With PET-MAD-S 1.6+D3(BJ) (machine-learned potential), we obtain for MgPb2I6 in C2/m (remark: without LO-TO splitting) a highest phonon wavenumber at q = 0 (without LO–TO splitting) of 201 cm-1.
With GFN1-xTB (tight binding), we obtain for PbGe₈Si₃ in P3m1, #156 (+1.5% shear strain between [1-100] and [11-20]) a computed bandgap of 0.00 eV.
With MACE-MPA-0 (machine-learned potential), we obtain for CrW3Cu4Al4 in I4mm an E_form of -0.07 eV atom⁻¹.
Calculations on ordered Hf₀.₅Zr₀.₅Ge in P4/mmm, #123 with PET-OMAD-S (machine-learned potential) yield a volume of 19.5 Å3/atom.
With PBEsol, we obtain for ordered Na₀.₅Li₀.₅CoO₂ in R-3m, #166 (1 + 1 superlattice) (remark: doubtful: two programs disagree under PBEsol) a computed bandgap of 0.91 eV.
With vdW-DF2, we obtain for TiZrPtSe₆ in P312, #149 (remark: without LO-TO splitting) a highest phonon wavenumber at q = 0 (without LO–TO splitting) of 217 cm-1.
Calculations on CaZnSn in P6₃mc, #186 (at 0.5 GPa) with PBEsol (remark: without LO-TO splitting) yield a highest phonon wavenumber at q = 0 (without LO–TO splitting) of 226 cm-1.
With PBEsol, we obtain for MoIr in Cmmm, #65 an electronic DOS in a window of about ±0.2 eV centered on the Fermi energy of 0.824 states/eV per atom, an average Fermi velocity of 4.017 10⁵ m/s, a direction-averaged ω_p of 5.639 eV and a direction-averaged ρλ of 8.054 10⁻¹⁶ Ω m².
With HSE06, we obtain for ordered ZrTe₀.₇₅Se₀.₂₅ in C2, #5 a volume of 22.8 Å3/atom.
With GAM, we obtain for ordered SnSe₀.₇₅Te₀.₂₅ in R-3m, #166 (+1.5% biaxial strain in the (0001) plane) a volume of 32.5 Å3/atom.
Calculations on fergusonite LuNbO₄ (+2% biaxial strain in the (001) plane) with r2SCAN (remark: without LO-TO splitting) yield a highest phonon wavenumber at q = 0 (without LO–TO splitting) of 802 cm-1.
With GFN1-xTB (tight binding), we obtain for Ga₃BP₄ in P-4m2, #115 (+2.25% biaxial strain in the (001) plane, other dimensions held) (remark: without LO-TO splitting) a highest phonon wavenumber at q = 0 (without LO–TO splitting) of 556 cm-1.
Calculations on ZrTi₂Ru₃ in P4/mmm, #123 with r2SCAN yield a volume of 15.4 Å3/atom.
With EAM (force field), we obtain for Ti₂PdAl₈ in P4/mmm, #123 (remark: doubtful: it relaxed to a cell whose proportions differ from the given one's by over 8%) a B_0 of 70 GPa.
Calculations on alpha-cristobalite GeO2 in P41212 with r2SCAN yield a cell length a of 4.983 Å, a c-axis length of 7.114 Å, a ρ of 3.935 g/cm^3, a mean NN distance of 1.744 Å, a min. Ge–1NN distance of 1.744 Å and a distance from germanium to the furthest atom in its first coordination sphere of 1.746 Å. Experiment gives GeO2 (P41212) a = 4.99, c = 7.06 Å (α-cristobalite type). Experiment gives GeO2 (phase not stated) a density of 4.25 g/cm³.
With r2SCAN, we obtain for GaAl₂BN₄ in I-4, #82 (at 9 GPa) a cell length a of 4.181 Å, a c-axis length of 8.285 Å, a ρ of 4.368 g/cm^3, a mean NN distance of 1.710 Å, a min. N–1NN distance of 1.607 Å and a distance from nitrogen to the furthest atom in its first coordination sphere of 1.607 Å.
With r2SCAN+D3(BJ), we obtain for MgNbVO₂F₈ in Cm, #8 a volume of 14.7 Å3/atom.
With HSE06, we obtain for Mg₄ZnCd₃Hg₄ in P-43m, #215 an electronic DOS in a window of about ±0.4 eV centered on the Fermi energy of 0.341 states/eV per atom.
Calculations on LaNiIn₂Si in Imm2, #44 with PBEsol yield an electronic DOS in a window of about ±0.2 eV centered on the Fermi energy of 0.283 states/eV per atom.
With PBEsol, we obtain for A15 W (-1.5% biaxial strain in the (001) plane) a lowest Γ-point phonon frequency excluding acoustic modes (imaginary reported as negative) of 101.6 cm-1.
Calculations on β-V₂O₅ (+1.2% uniaxial strain along [100]) with r2SCAN+D3(BJ) (remark: without LO-TO splitting) yield a highest phonon wavenumber at q = 0 (without LO–TO splitting) of 1102 cm-1. Experimentally, unstrained V2O5 (P21/m) has a highest zone-centre phonon of 1017 cm⁻¹ (powder, Raman spectroscopy).
Calculations on 1T-VSe₂ in P-3m1, #164 with HISS (remark: doubtful: the cells may be in different spin or electronic states, so their differences needn't come from the stated change) yield a largest on-site spin moment of 1.774 μB.
With HSE06, we obtain for Cu₂ZnSiSe₂Te₂ in Fmm2, #42 an electron effective mass m* of 0.24 m_e.
With r2SCAN, we obtain for NbTi₂Ru in P4/mmm, #123 a volume of 16.0 Å3/atom.